{"compound": "CsNO3", "space_group": "Pmmn", "system": "(100) surface", "method": "r2SCAN+rVV10", "surface energy σ [J/m2]": 0.21}
{"compound": "SnCuNaTe2", "space_group": "Pnma, orthorhombic", "method": "r²SCAN", "mass per unit volume [g/cc]": 5.42, "energy relative to competing phases [meV/atom]": 46, "atomisation energy per atom [eV per atom]": 2.99}
{"compound": "Ti4MnO10", "space_group": "I41/a, tetragonal", "method": "r²SCAN", "computed bandgap [eV]": 2.36}
{"compound": "TiMn2O6", "space_group": "Pnnm, orthorhombic", "method": "r²SCAN", "ΔHf [eV per atom]": -2.44}
{"compound": "Zn2H2O", "space_group": "I-4m2, tetragonal", "method": "an optimally tuned hybrid with spin-orbit coupling", "computed bandgap [eV]": 4.20}
{"compound": "UY2Ce2O10", "space_group": "R-3m, rhombohedral", "method": "HSE", "computed Eg (direct) [eV]": 3.10}
{"compound": "Cu4TlS3", "space_group": "P4/mmm, tetragonal", "system": "(1 0 2) surface", "method": "r²SCAN", "workfunction [eV]": 4.90}
{"compound": "SnTe", "space_group": "P63/mmc, hexagonal", "measured": "SnTe (Fm-3m): shear modulus = 20.8 GPa (isotropic average of measured elastic constants), Young's modulus = 51.2 GPa (ultrasonic pulse echo)", "method": "r2SCAN+rVV10", "rigidity modulus [GPa]": 27, "Young's modulus [GPa]": 69}
{"compound": "Al7Si4As7", "space_group": "P3m1, trigonal", "method": "r²SCAN", "total magnetic moment per atom [μB/atom]": 0.00}
{"compound": "4Hb-TaS2", "space_group": "P63/mmc, hexagonal", "measured": "TaS2 (hexagonal): formation enthalpy = -354 kJ/mol (298 K)", "method": "optB86b-vdW", "ΔHf [eV per atom]": -1.13}
{"compound": "Y2AgAuO4", "space_group": "P-6m2", "method": "r²SCAN", "mass per unit volume [g/cc]": 6.88, "energy relative to competing phases [meV/atom]": 51, "atomisation energy per atom [eV per atom]": 5.70}
{"compound": "PdCa27C27Se8", "space_group": "P-6m2, hexagonal", "system": "(11-20) surface", "method": "r²SCAN", "surface energy σ [J/m2]": 0.93}
{"compound": "TiSr2GeO6", "space_group": "P4/mmm, tetragonal", "method": "HSE", "computed bandgap [eV]": 4.10}
{"compound": "Ti4InN5", "space_group": "R-3m, rhombohedral", "system": "neutral In vacancy, In-rich limit", "method": "r²SCAN", "formation energy E_f [eV]": -2.18}
{"compound": "orthorhombic Ca3AsN", "method": "HSE", "computed bandgap [eV]": 1.71}
{"compound": "Cd14GeTe16", "space_group": "P1, triclinic", "system": "(0 1 0) surface", "method": "r2SCAN+rVV10", "remark": "may be polar", "surface energy σ [J/m2]": 0.41}